{"compound": "Zn2Cd2TeSe3", "space_group": "R3m", "method": "DFT-r2SCAN", "remark": "doubtful: it includes the strain energy of another functional's geometry", "energy of mixing from CdZnTe2 and CdZnSe2 in the R3m structure [meV/atom]": 34.88}
{"compound": "Hg3Ca3AsP2", "space_group": "P-62m", "method": "PBE+D3(BJ)", "computed band gap [eV]": 0.00}
{"compound": "magnesium germanium nitride", "space_group": "R3m", "method": "DFT-r2SCAN", "electron effective mass [m_e]": 0.16}
{"compound": "ZnCa3O4", "space_group": "P-43m", "method": "vdW-DF2", "formation energy [eV/atom]": -2.88}
{"compound": "NiCoFe2(110) slab", "space_group": "P4/mmm", "system": "film 4.1 angstroms in thickness", "method": "DFT-PBE", "surface energy [J/m2]": 1.89}
{"compound": "AlGa3P3As(010) slab", "space_group": "Cm", "system": "film 7.9 angstroms in thickness", "method": "DFT-PBEsol", "electron affinity [eV]": 4.09}
{"compound": "SiGe", "space_group": "P6_3mc", "method": "GFN1-xTB (tight binding)", "volume [Å³/atom]": 23.1}
{"compound": "CGeSi4", "space_group": "Imm2", "method": "DFT-PBEsol", "lattice constant a [Å]": 3.587, "lattice constant b [Å]": 3.593, "lattice constant c [Å]": 15.51, "density [g/cm³]": 3.273, "mean distance to the nearest neighbour [Å]": 2.169, "shortest distance between two atoms [Å]": 2.039}
{"compound": "Cs2LiIrC6N6", "space_group": "Fm-3m", "system": "Rb substituting for Cs, 1 in 4", "method": "DFT (LDA)", "remark": "doubtful: it includes the strain energy of another functional's geometry", "substitution energy [eV]": 0.48}
{"compound": "ZrHfCo4Si4", "space_group": "Cmmm", "method": "DFT (LDA)", "volume [Å³/atom]": 12.8}
{"compound": "B2NP", "system": "(11-20) slab, ca. 7 Å thick, in the ordered crystal's own setting", "method": "r2SCAN+D4", "electron affinity [eV]": 4.71}
{"compound": "beta-gallium(III) nitride", "system": "substitutional carbon impurity at the nitrogen site (C_N), 1/16 substitution", "method": "DFT-r2SCAN", "substitution energy [eV]": 3.61}
{"compound": "WNbSe4", "space_group": "P-6m2", "system": "neutral tungsten vacancy defect (v_W), 24-atom simulation cell", "method": "GFN1-xTB (tight binding)", "density of states within about 0.4 eV of the Fermi level [states/eV per atom]": 0.906}
{"compound": "In6PSb5(10-10) slab", "space_group": "P-3m1", "system": "film 7.3 angstroms in thickness", "method": "DFT-PBE", "work function [eV]": 4.07}
{"compound": "Sn2La3Ca", "space_group": "P-3m1", "method": "DFT-PBE", "density of states within about 0.4 eV of the Fermi level [states/eV per atom]": 1.093}
{"compound": "MoSSe", "space_group": "P6_3mc", "experiment": "MoSSe (Janus 1H monolayer, P3m1): optical gap = 1.75 eV (monolayer, 77 K, photoluminescence)", "method": "HSE06@PBE", "computed band gap [eV]": 1.11}
{"compound": "K2Sb2HfS6(10-10) slab", "space_group": "P-3", "system": "film 5.9 angstroms in thickness", "method": "DFT-PBEsol", "surface energy [J/m2]": 0.41}
{"compound": "TiSrBaO4(100) slab", "space_group": "I4mm", "system": "film 3.9 angstroms in thickness", "method": "DFT-PBEsol", "mean distance to the nearest neighbour [Å]": 2.065, "distance between the film's outermost nuclei [Å]": 3.018, "shortest distance between two atoms [Å]": 1.794}
{"compound": "Zn2SSe", "space_group": "P3m1", "system": "(11-20) surface, 7.9 Å film", "method": "HSE06@PBE", "computed band gap [eV]": 3.32}
{"compound": "HfTi2CN2(10-10) slab", "space_group": "P-3m1", "system": "film 10.6 angstroms in thickness", "method": "DFT (LDA)", "work function [eV]": 4.20}
{"compound": "SnSi3C2Ge2", "space_group": "P3m1", "system": "Sb substituting for Sn, 1 in 4", "method": "DFT-PBEsol", "density of states within about 0.4 eV of the Fermi level [states/eV per atom]": 0.172}
{"compound": "Ti3CN2", "space_group": "P-3m1", "method": "DFT-r2SCAN", "volume [Å³/atom]": 9.7}
{"compound": "cobalt aluminide", "system": "(100) slab, ca. 8 Å thick, in the ordered crystal's own setting", "method": "WC", "magnetic moment [μB/atom]": 0.30}
{"compound": "α-Sn", "space_group": "Fd-3m", "system": "(001) surface, 11.6 Å film, hydrogen-capped", "method": "AM05", "electron affinity [eV]": 4.22}
{"compound": "Fe2Pt2NiPd", "space_group": "P1", "method": "DFT-PBEsol", "remark": "doubtful: it includes the strain energy of another functional's geometry", "formation energy [eV/atom]": -0.09}
{"compound": "Al2InScZn2O8", "space_group": "C2/m", "method": "DFT (LDA)", "remark": "doubtful: it includes the strain energy of another functional's geometry", "energy of mixing from ZnScAlO4 and ZnInAlO4 in the Imma structure [meV/atom]": 6.893}
{"compound": "AlGa2Sb3(11-20) slab", "space_group": "P3m1", "system": "film 6.6 angstroms in thickness", "method": "PW91", "remark": "doubtful: it includes the strain energy of another functional's geometry", "surface energy [J/m2]": 0.53}
{"compound": "In4BrClI2", "space_group": "Cm", "method": "PET-OMat-S (machine-learned potential)", "volume [Å³/atom]": 36.3}
{"compound": "Ni2SbAs", "space_group": "P-6m2", "system": "(11-20) surface, 9.4 Å film", "method": "DFT-PBEsol", "mean distance to the nearest neighbour [Å]": 2.394, "distance between the film's outermost nuclei [Å]": 7.823, "shortest distance between two atoms [Å]": 2.304}
{"compound": "antimony sulfide", "space_group": "C2/m", "experiment": "Sb2S3 (Pnma): volume = 24.36 Å³/atom (diffraction)", "method": "SevenNet-0+D3(BJ) (machine-learned potential)", "volume [Å³/atom]": 23.1}
{"compound": "HgCdSSe", "space_group": "P3m1", "method": "Stillinger-Weber (force field)", "bulk modulus [GPa]": 57}
{"compound": "Ga2TeSe", "space_group": "R3m", "system": "2D slab, thickness 1 layer", "method": "DFT-PBE", "hole mass (harmonic mean over directions) [m_e]": 0.191}